DFT results

Q: What does r2SCAN give for NaCl-type chromium(II) selenide?
A: The cell volume per atom is 19 Å³/atom.
As measured, CrSe (P63/mmc) has a volume of 17.69 Å³/atom (diffraction).

Task: estimate the r2SCAN result for La$_{2}$MoO$_{6}$ [P2$_{1}$] (non-spin-polarized).
Answer: mass density 6.97 g/cm³ and cohesive energy E$_{c}$ 6.44 eV per atom

Q: What does r2SCAN give for MgHf2TaN5 [Cm] (no spin)?
A: The theoretical direct gap E$_{g}$^dir is 2.80 eV.

Q: What does r²SCAN+rVV10 give for SnSF2 [I-4]?
A: The mass density is 4.42 g/cm³, the ΔE vs. competing phases is 116 meV per atom and the cohesive energy E$_{c}$ is 3.86 eV per atom.

Task: estimate the r2SCAN result for TiMo$_{3}$ [Fm$\bar{3}$m].
Answer: formation enthalpy -0.1 eV per atom

Task: estimate the LDA result for Ni$_{3}$PdPtCu$_{3}$ [P4mm].
Answer: bulk modulus 227 GPa

Q: What does r2SCAN give for La$_{2}$NbO$_{4}$ [P4/n]?
A: The theoretical band gap is 0.9 eV.

Task: estimate the r2SCAN result for LuMoO$_{3}$ [P$\bar{1}$].
Answer: formation enthalpy -2.9 eV per atom

Q: What does r2SCAN give for FeInO$_{3}$ [Pna2$_{1}$]?
A: The formation enthalpy is -1.7 eV per atom.

Q: What does r2SCAN give for chalcopyrite ZnGeSb$_{2}$ [I$\bar{4}$2d]?
A: The theoretical direct gap E$_{g}$^dir is 0.15 eV.

Q: What does r2SCAN give for RhNb$_{3}$O$_{10}$ [Pm]?
A: The theoretical band gap is 0.2 eV.

Task: estimate the r2SCAN result for TcTe$_{2}$O$_{6}$ [I4cm].
Answer: total magnetic moment per atom 0.0 Bohr magnetons per atom

Q: What does r²SCAN+U give for Nb$_{2}$VO$_{5}$ [P2$_{1}$/c]?
A: The largest local moment is 1.85 μB, the absolute value of the spin polarization at E$_{F}$ is 0.00 % and the ferromagnetic stabilization energy relative to the lowest competing magnetic order is -105.4 meV per magnetic atom.

Task: estimate the r2SCAN result for the LaMn$_{2}$B$_{6}$(101) surface [Immm].
Answer: work function Φ 3.3 eV

Q: What does r2SCAN give for the (110) surface of Mn4Zn3Ga [Im-3m]?
A: The surface energy is 1.4 J m-2.

Task: estimate the r2SCAN result for the monoclinic thallium gallium diselenide(11$\bar{2}$) surface [C2/c] (remark: perhaps lowered by a distortion).
Answer: surface energy 0.2 J m-2

Task: estimate the r²SCAN+rVV10 result for ZnSnS [P21].
Answer: theoretical band gap 0.2 eV

Q: What does r2SCAN give for CuSn [Cmcm]?
A: The cell volume per atom is 18 Å³/atom.
Experimentally, CuSn (P63/mmc) has a volume of 19.33 Å³/atom (diffraction).

Q: What does r²SCAN+rVV10 give for Cd$_{33}$Br$_{64}$ [R$\bar{3}$]?
A: The modulus of rigidity is 14 GPa and the Young's modulus E is 37 GPa.

Q: What does derived from the RPA on the volume (on r²SCAN's orbitals) give for Ba$_{2}$BiSbO$_{6}$ [Fm$\bar{3}$m]?
A: The mass density ρ within the random phase approximation (RPA) is 7.43 g/cm³.

Task: estimate the r2SCAN result for CsClO$_{4}$ (cesium perchlorate) [P4/nmm].
Answer: cell volume per atom 18 Å³/atom
In the lab, CsClO4 (F-43m) shows a volume of 21.01 Å³/atom (diffraction).

Q: What does r²SCAN+rVV10 give for ScBePS [P3m1]?
A: The total magnetic moment per atom is 0.0 Bohr magnetons per atom.

Task: estimate the r²SCAN+rVV10 result for CsRbKAuPb$_{3}$Sn [Pc].
Answer: total magnetic moment per atom 0.0 Bohr magnetons per atom

Task: estimate the r²SCAN+rVV10 result for BiCu$_{3}$O$_{4}$ [Pbcm].
Answer: mass density 7.34 g/cm³, ΔE vs. competing phases 124 meV per atom and cohesive energy E$_{c}$ 4.10 eV per atom